Computed values

In the lab, bulk KBr (Fm-3m) shows an optical gap of 6.7 eV (lowest absorption peak).
Task: estimate the HSE06 result for a rock-salt KBr(001) slab (film thickness 9.8 Å).
Answer: computed smallest valence-to-conduction band gap at the same k-point 5.482 eV

Task: estimate the HSE06 result for Co10InRh3Ni2 (Pm).
Answer: net magnetization 1.45 μ_B/atom

Task: estimate the HISS result for a TaNb6(100) slab (I4/mmm) (film thickness 8.2 Å) (remark: doubtful: it includes the strain energy of another functional's geometry).
Answer: γ_surf 2.47 J/m²

Task: estimate the r2SCAN+D3(BJ) result for a Mg2Cd2S3Te(11-20) slab (P3m1) (film thickness 6.3 Å).
Answer: ionization energy 5.79 eV

Q: What does BEEF-vdW give for neutral Cu_{i} in TiMoSeTe3 (P-1) (24-atom supercell) (remark: doubtful: the average over energy may be far from the value at the Fermi level itself, and can even change the other way)?
A: The near-Fermi-level density of states (DOS, window half-width ≈ 0.4 eV) is 0.557 states/eV per atom.

Task: estimate the MS-B86bl result for Y_{V} in B2 VRu (Pm-3m) (1 of 16 replaced).
Answer: ΔE_sub 1.02 eV

Q: What does PBEsol give for Sn_{Pb} (site 2 of 2) in PbTiO3 (C2/c) (1 of 8 replaced)?
A: The computed largest gap near EF is 2.411 eV and the computed energy gap between occupied and unoccupied states is 2.411 eV.

Task: estimate the HSE06 result for neutral Ru_{Ta} in TaRu5Al4 (P4/mmm) (40-atom supercell).
Answer: near-Fermi-level density of states (DOS, window half-width ≈ 0.4 eV) 0.463 states/eV per atom

Task: estimate the HSE06 result for Al_{Zn} in hardystonite (Ca2ZnSi2O7) (1 of 4 replaced) (remark: doubtful: it includes the strain energy of another functional's geometry).
Answer: ΔE_sub -0.90 eV

Task: estimate the r2SCAN+rVV10 result for Mg3Zn5S5Se3 (Pm).
Answer: computed largest gap near EF 2.405 eV and computed energy gap between occupied and unoccupied states 2.405 eV

Q: What does r2SCAN give for Hg substituting for In in MgPt2In (P4/mmm) (1 in 8)?
A: The ΔE_sub is 0.74 eV.

Q: What does r2SCAN+rVV10 give for a Hf4IrAs(101) slab (P4/mcc) (film thickness 4.2 Å)?
A: The computed electronic band gap is 0.00 eV.

Q: What does r2SCAN give for Y3ScIn4 (P4/mmm)?
A: The average volume per atom is 25.4 A^3/atom.

Q: What does LDA give for neutral Ru_{Mg} in MgRuO4 (Pnc2) (24-atom supercell)?
A: The near-Fermi-level density of states (DOS, window half-width ≈ 0.4 eV) is 0.644 states/eV per atom.

Q: What does LDA give for Co5Ag3 (Cmmm)?
A: The near-Fermi-level density of states (DOS, window half-width ≈ 0.4 eV) is 1.221 states/eV per atom, the spin polarization around the Fermi energy is -74.78 %, the maximum local spin moment is 1.689 Bohr magnetons, the MCA energy (positive for easy-axis anisotropy) is 0.025 meV atom⁻¹, the MCA energy density (+ easy axis, − easy plane) is 0.323 MJ/m³ and the orbital part of the moment on the most strongly magnetic element is 0.111 Bohr magnetons.

Task: estimate the HSE06 result for N_{S} (site 1 of 2) in La4PtSeS2 (P2/m) (1 of 8 replaced).
Answer: near-Fermi-level density of states (DOS, window half-width ≈ 0.4 eV) 0.488 states/eV per atom

Q: What does optB88-vdW give for Sr2YS3 (P-3m1) (remark: doubtful: it includes the strain energy of another functional's geometry)?
A: The E_f is -2.34 eV/atom.

Task: estimate the WC result for the (10-10) surface of Pd2NiSb6 (P-31m) (22.9 Å film) (remark: doubtful: it includes the strain energy of another functional's geometry).
Answer: γ_surf 0.83 J/m²

Q: What does PET-MAD-S 1.6 (machine-learned potential) give for Ge_{As} (site 2 of 5) in Ga2Al4As5Sb (Cm) (1 of 15 replaced)?
A: The ΔE_sub is 1.63 eV.

Q: What does HSE06 give for CoRuCu16 (C2/m)?
A: The near-Fermi-level density of states (DOS, window half-width ≈ 0.4 eV) is 0.273 states/eV per atom, the spin polarization around the Fermi energy is -14.09 % and the maximum local spin moment is 1.982 Bohr magnetons.

Q: What does r2SCAN give for Mg2Hg4S2Te3Se (P1)?
A: The polycrystalline shear modulus in the Voigt-Reuss-Hill approximation is 14.62 GPa, the isotropic Young's modulus in the Voigt–Reuss–Hill (VRH) scheme is 39.57 GPa, the MgHg2STe2–MgHg2SSe2 mixing energy (Cm endmembers as reference) is -3.109 meV atom⁻¹, the ν (Hill average) is 0.354, the longitudinal wave velocity of the polycrystalline aggregate is 3.197 km s⁻¹ and the transverse sound velocity vt of the polycrystalline aggregate is 1.522 km s⁻¹.

Q: What does r2SCAN give for a neutral Al-on-Zn antisite (site 2 of 3) in Ba2Zn4AlSn3 (P-4m2) (30-atom cell)?
A: The average outward breathing displacement of the defect's nearest neighbours is 0.019 Å and the maximum host-atom displacement Δr_max is 0.026 Å.

Q: What does rev-vdW-DF2 give for gamma-H4NBr (remark: doubtful)?
A: The mh* (harmonic average over directions) is 1.192 m₀.

Task: estimate the PET-OMat-S (machine-learned potential) result for Au12Zn3Cu (Im-3m).
Answer: average volume per atom 17.0 A^3/atom

Q: What does PBEsol give for a BaAuNiSn2(100) slab (P4/nmm) (film thickness 9.4 Å)?
A: The E_vac − EF is 3.72 eV.

Q: What does rev-vdW-DF2 give for Ga_{Au} in AuAg2 (Fddd) (1 of 8 replaced) (remark: doubtful: it includes the strain energy of another functional's geometry)?
A: The ΔE_sub is -0.09 eV.

Q: What does SevenNet-0 (machine-learned potential) give for FeCo4Al5 (P4/mmm)?
A: The C44 is 112.3 GPa, the ν (Hill average) is 0.310, the longitudinal wave velocity of the polycrystalline aggregate is 6.991 km s⁻¹, the transverse sound velocity vt of the polycrystalline aggregate is 3.665 km s⁻¹ and the θD^el is 538.4 K.

Q: What does r2SCAN give for the (11-20) surface of MgCrF6 (P312) (12.0 Å film)?
A: The net magnetization is 0.25 μ_B/atom.

Q: What does LDA give for a Zn5Se2Te3(100) slab (Imm2) (film thickness 6.3 Å)?
A: The computed electronic band gap is 2.01 eV.

Task: estimate the r2SCAN+D4 result for a La6P5S(010) slab (C2/m) (film thickness 18.9 Å).
Answer: γ_surf 1.51 J/m²

Task: estimate the r2SCAN result for a NbFeGe(010) slab (Pnma) (film thickness 9.5 Å).
Answer: E_vac − EF 4.42 eV

Task: estimate the PBEsol result for a KGdPdO3(100) slab (C2/m) (film thickness 18.8 Å).
Answer: maximum local spin moment 6.840 Bohr magnetons